Calculated properties

At the MACE-MPA-0 (machine-learned potential) level, tetragonal Co1 Zn5 Zr1 (space group P4/mmm, no. 123) shows a mean atomic volume of 16.3 Å3/atom.
According to r2SCAN+D3(BJ)-ATM, triclinic C6H12Se2 (space group P-1, no. 2) (2 GPa) has a mean atomic volume of 9.1 Å3/atom.
According to PET-OMat-S (machine-learned potential), orthorhombic Co3 Mn2 Sn1 (space group Cmmm, no. 65) has a mean atomic volume of 12.8 Å3/atom.
In the lab, BiNbO4 (P-1) shows a volume of 13.55 Å³/atom (diffraction). At the HSE06 hybrid DFT level, BiNbO4 (space group Cmc21) shows a mean atomic volume of 13.9 Å3/atom.
At the HSE06 hybrid DFT level, ScPb (space group Pnma) shows a mean atomic volume of 25.1 Å3/atom.
At the HSE06 hybrid DFT level, tetragonal Ag1 Ir6 Ni1 (space group P4/mmm, no. 123) shows a mean atomic volume of 14.1 Å3/atom.
According to DFT (PBEsol), orthorhombic Mg3 O8 V2 (space group Cmce, no. 64) has a mean atomic volume of 11.0 Å3/atom.
According to r2SCAN+D3(BJ), trigonal Ga6 S3 Se2 Te1 (space group P3m1, no. 156) (ε_[1-100] = +0.5%, uniaxial) has a mean atomic volume of 23.9 Å3/atom.